Calculated properties

| Formula | Symmetry | Method | Result | lab value |
|---|---|---|---|---|
| TaSnSi | P3212 | PET-OMat-S (machine-learned potential) | shear modulus (Hill average) 73.10 GPa; Young's modulus (Hill average) 186.6 GPa; elastic constant C11 209.3 GPa; elastic constant C12 78.12 GPa; elastic constant C13 102.2 GPa; elastic constant C33 289.5 GPa | - |
| GaBAs2 | P-4m2 | PET-OMAD-S (machine-learned potential) | shear modulus (Hill average) 57.23 GPa; Young's modulus (Hill average) 142.3 GPa; elastic constant C11 178.8 GPa; elastic constant C12 34.10 GPa; elastic constant C13 61.25 GPa; elastic constant C33 161.8 GPa | - |
| Sn2NF4I | Pmmm | PET-MAD-S 1.6 (machine-learned potential) | shear modulus (Hill average) 24.96 GPa; Young's modulus (Hill average) 66.11 GPa | - |
| Li2PbMgP2O8 | P-3 | SevenNet-0 (machine-learned potential) | shear modulus (Hill average) 42.60 GPa; Young's modulus (Hill average) 109.3 GPa; elastic constant C11 146.8 GPa; elastic constant C12 62.21 GPa; elastic constant C13 52.96 GPa; elastic constant C33 129.1 GPa | - |
| CoZnSn8 | C222 | PET-OMat-S (machine-learned potential) | shear modulus (Hill average) 18.39 GPa; Young's modulus (Hill average) 48.94 GPa | - |
| antifluorite Mg2Sn | Fm-3m | PBEsol | shear modulus (Hill average) 28.09 GPa; Young's modulus (Hill average) 69.63 GPa; elastic constant C11 76.74 GPa; elastic constant C12 28.43 GPa; elastic constant C44 31.07 GPa; Poisson's ratio (Hill average) 0.239 | shear modulus 34.2 GPa (single crystal, isotropic average of measured single-crystal elastic constants), C11 82.4 GPa, C12 20.8 GPa, C44 36.6 GPa (300 K) |
| RuIrNi2Al4 | R-3m | SevenNet-0 (machine-learned potential) | shear modulus (Hill average) 40.92 GPa; Young's modulus (Hill average) 115.1 GPa; elastic constant C11 272.5 GPa; elastic constant C12 175.3 GPa; elastic constant C13 164.3 GPa; elastic constant C33 290.9 GPa | - |
| PtNi3Ge2Si2 | Pm | SevenNet-0 (machine-learned potential) | shear modulus (Hill average) 31.16 GPa; Young's modulus (Hill average) 87.27 GPa | - |